First-principles data

At the r²SCAN level, FePd3 (Imm2, no. 44) shows a magnetisation of 0.86 T and a spin polarisation at Fermi level of -50 %. Experimentally, FePd3 (Pm-3m) has a saturation moment per atom of 1.09 μB (experimental moment per formula unit).
According to r2SCAN+rVV10, As2Cl3PSr6 (C2/m, no. 12) has a mean Bader basin volume (Sr) of 20.6 Å³, a mean Bader basin volume (As) of 44.6 Å³, a mean Bader basin volume (P) of 42.0 Å³ and a mean Bader basin volume (Cl) of 36.1 Å³.
At the r²SCAN level, Pt9ScV2 (P4/mmm, no. 123) shows a states at the Fermi level of 0.87 per eV per atom.
According to r2SCAN+rVV10, NiSe5V2 (Cmcm, no. 63) has a plasma frequency of 0.99 eV, a rms Fermi velocity of 1.86 ×10⁵ m/s, a resistivity times mean free path of 107 ×10⁻¹⁶ Ω m², a lowest plasma frequency of 0.49 eV, a highest plasma frequency of 1.30 eV and a resistivity times mean free path along best axis of 64.2 ×10⁻¹⁶ Ω m².
At the r2SCAN+rVV10 level, CrSSe (P6_3mc, no. 186) shows a net magnetic moment of 0.00 μB per atom.
According to r²SCAN, HfTi2 (Cmcm, no. 63) has a unscreened plasma energy of free electrons of 3.41 eV, a least unscreened plasma energy over polarisations of 2.51 eV, a lowest plasmon of 9.56 eV, a plasmonic quality −ε1/ε2 at 633 nm of 0.03, a sunlight absorbed by an opaque piece of 40 % and a daylight through a 10 nm film of 18 %.
At the r²SCAN level, Au2Co2Y5 (P-1, no. 2) shows a mean Bader charge (Y) of 1.52 e, a mean Bader charge (Co) of -1.86 e and a mean Bader charge (Au) of -1.94 e.
At the r²SCAN level, CuO8S2Sr (P-1, no. 2) shows an elastic constant (C24) of -2.4 GPa, an elastic constant (C25) of -4.0 GPa, an elastic constant (C26) of 2.5 GPa, an elastic constant (C34) of -17.7 GPa, an elastic constant (C35) of -6.3 GPa and an elastic constant (C36) of 1.5 GPa.
According to r²SCAN, B-type AlP3O9 (P21/c) has an electrons per atom (filled shells, Al 3p) of 0.7, a band centre from the valence band top (filled shells, Al 3p) of -5.21 eV, an electrons per atom (filled shells, P 3p) of 1.1, a band centre from the valence band top (filled shells, P 3p) of -5.64 eV, an electrons per atom (filled shells, O 2p) of 5.0 and a band centre from the valence band top (filled shells, O 2p) of -2.85 eV.
According to r²SCAN, TiFe4Pt (F-43m) has a net magnetic moment of 1.56 μB per atom.
According to r²SCAN, H4KNaZn (P2_1/m, no. 11) has an electron mass (at 11° from c) of 0.55 m_e, an electron mass (along b) of 0.62 m_e and an electron mass (at 11° from the normal to the bc plane) of 1.1 m_e.
At the r²SCAN level, Al9MgSc2 (P4/mmm, no. 123) shows a states at the Fermi level per eV per atom of its element (Sc 3d) of 0.60 and a states at the Fermi level per eV per atom of its element (Al 3p) of 0.24.
According to r²SCAN, AgBa5Pd2 (I4/mcm, no. 140) has a plasma frequency of 1.61 eV, a rms Fermi velocity of 2.42 ×10⁵ m/s, a resistivity times mean free path of 49.9 ×10⁻¹⁶ Ω m², a lowest plasma frequency of 1.37 eV, a highest plasma frequency of 2.01 eV and a resistivity times mean free path along best axis of 32.5 ×10⁻¹⁶ Ω m².
At the r²SCAN level, Cu2ScZn5 (Immm, no. 71) shows a computed band gap of 0.00 eV.
At the r²SCAN level, CuPd4Pt7 (P-3m1, no. 164) shows a formation energy of -0.05 eV per atom.
At the r2SCAN shifted to the HSE06 gap level, IrLi2O6Pa (R-3, no. 148) shows a refractive index at long wavelengths of 2.73, an electronic permittivity of 7.44, a refractive index at 589 nm of 2.56, a birefringence at long wavelengths of 0.377, a birefringence at 589 nm of 1.250 and an onset of direct absorption at 1 per μm of 1.46 eV.